DFT results

At the DFT-PBE level, trigonal ordered Si₀.₅Ge₀.₅ (space group P3m1, no. 156) (-0.5% strain applied along the [1-100] axis) shows a mean atomic volume of 22.0 Å^3/atom.
According to MACE-MPA-0 (machine-learned potential), AlInO3 (space group R3c) has a mean atomic volume of 10.6 Å^3/atom.
According to DFT-PBEsol, tetragonal Mg₂ZrSiP₄ (space group I-4, no. 82) (at p = 10 GPa) has a mean atomic volume of 15.5 Å^3/atom.
According to DFT-PBEsol, NaBi (space group P4/mmm) (at 1.5 GPa) has a mean atomic volume of 26.6 Å^3/atom.
At the DFT-r2SCAN level, rhombohedral SrFe₂HfO₆ (space group R3, no. 146) ((0001) biaxial strain, ε = +1%) shows a mean atomic volume of 11.9 Å^3/atom.
At the WC level, monoclinic Ni₃Ag₃Sn₂ (space group Pm, no. 6) shows a mean atomic volume of 15.6 Å^3/atom.
According to DFT-PBEsol, cubic LiLu₄AlTe₈ (space group F-43m, no. 216) has a mean atomic volume of 31.5 Å^3/atom.
At the SevenNet-0 (machine-learned potential) level, trigonal PtRhNiAl₃ (space group P3m1, no. 156) shows a mean atomic volume of 13.5 Å^3/atom.
At the DFT (LDA) level, tetragonal Na₄IrO₄ (space group I4/m, no. 87) (-3.6% strain applied along the [110] axis) shows a mean atomic volume of 12.3 Å^3/atom.
According to revPBE, monoclinic AlNbO₄ (-1.2% strain applied along the [100] axis) has a mean atomic volume of 12.2 Å^3/atom.
At the MACE-MPA-0 (machine-learned potential) level, rhombohedral ordered In₀.₄Ga₀.₆N (space group R3m, no. 160) shows a mean atomic volume of 13.4 Å^3/atom.
According to DFT-r2SCAN, hexagonal Ir₂Si (space group P6₃/mmc, no. 194) (at p = 5 GPa) has a mean atomic volume of 13.4 Å^3/atom.
According to revTPSS, rhombohedral GaSb (space group R-3m, no. 166) (at p = 2 GPa) has a mean atomic volume of 22.0 Å^3/atom.
When LiAlO2 (P41212) at ambient pressure is measured, the volume is 10.52 Å³/atom (diffraction). According to DFT (LDA), LiAlO2 (space group I4/mmm) (at 8 GPa) has a mean atomic volume of 9.6 Å^3/atom.
At the Stillinger-Weber (force field) level, trigonal Zn₆S₅Se (space group P3m1, no. 156) ((0001) biaxial strain, ε = +1.5%) shows a mean atomic volume of 20.6 Å^3/atom.
As measured, VO (Fm-3m) has a volume of 8.74 Å³/atom (diffraction). At the MACE-MPA-0 (machine-learned potential) level, tetragonal VO (space group I4/mmm, no. 139) shows a mean atomic volume of 11.0 Å^3/atom.
According to Stillinger-Weber (force field), Hg6S5Se (space group P3m1) has a mean atomic volume of 25.6 Å^3/atom.
At the r2SCAN+SOC level, cubic Ca₆BiSiN₂ (space group Fm-3m, no. 225) shows a mean atomic volume of 22.5 Å^3/atom.
At the PBE+D3(BJ) level, AlB5Sb6 (space group Amm2) shows a mean atomic volume of 22.9 Å^3/atom.
According to DFT-PBE, hexagonal Zr₂Al₃C₄ (space group P6₃/mmc, no. 194) has a mean atomic volume of 12.1 Å^3/atom.
Measurements on RbCd4As3 (R-3m) find a volume of 26.70 Å³/atom (200 K, diffraction). According to PET-OMat-S (machine-learned potential), rhombohedral RbCd₄As₃ (space group R-3m, no. 166) has a mean atomic volume of 28.5 Å^3/atom.
According to DFT-PBEsol, monoclinic TaFePb₂Si₂ (space group C2/m, no. 12) has a mean atomic volume of 18.4 Å^3/atom.
At the DFT-PBEsol level, tetragonal ordered In₀.₅Al₀.₅P (space group P-4m2, no. 115) (-1% strain applied along the [001] axis) shows a mean atomic volume of 22.7 Å^3/atom.
As measured, CuAlO2 (P63/mmc) has a volume of 9.99 Å³/atom (diffraction). According to DFT-r2SCAN, 2H delafossite CuAlO₂ has a mean atomic volume of 9.9 Å^3/atom.
According to PET-OMAD-S (machine-learned potential), orthorhombic ordered Sn₀.₁Ge₀.₉ (space group Imm2, no. 44) (at p = 4 GPa) has a mean atomic volume of 22.5 Å^3/atom.
At the DFT (LDA) level, trigonal In₂CS (space group P3m1, no. 156) shows a mean atomic volume of 20.3 Å^3/atom.
At the DFT-PBE level, tetragonal TaRuGe (space group P4/nmm, no. 129) shows a mean atomic volume of 16.2 Å^3/atom.
At the PBEsol+D3(BJ) level, trigonal ordered CdS₀.₅Se₀.₅ (space group P3m1, no. 156) shows a mean atomic volume of 25.9 Å^3/atom.
At the DFT-PBE level, tetragonal PbGe (space group I-4m2, no. 119) shows a mean atomic volume of 26.4 Å^3/atom.
In experiments on RuTa (Pm-3m), the volume is 16.19 Å³/atom (diffraction). At the TPSS level, B2 RuTa (space group Pm-3m) shows a mean atomic volume of 15.7 Å^3/atom.
According to PET-MAD-S 1.6 (machine-learned potential), rhombohedral ordered Ga₀.₇₅Al₀.₂₅As (space group R3m, no. 160) (+2% strain applied along the [1-100] axis) has a mean atomic volume of 23.1 Å^3/atom.
At the DFT-PBE level, trigonal Mg₂Cd₂HgSe₅ (space group P3m1, no. 156) ((11-20) biaxial strain, ε = -1.5%) shows a mean atomic volume of 28.5 Å^3/atom.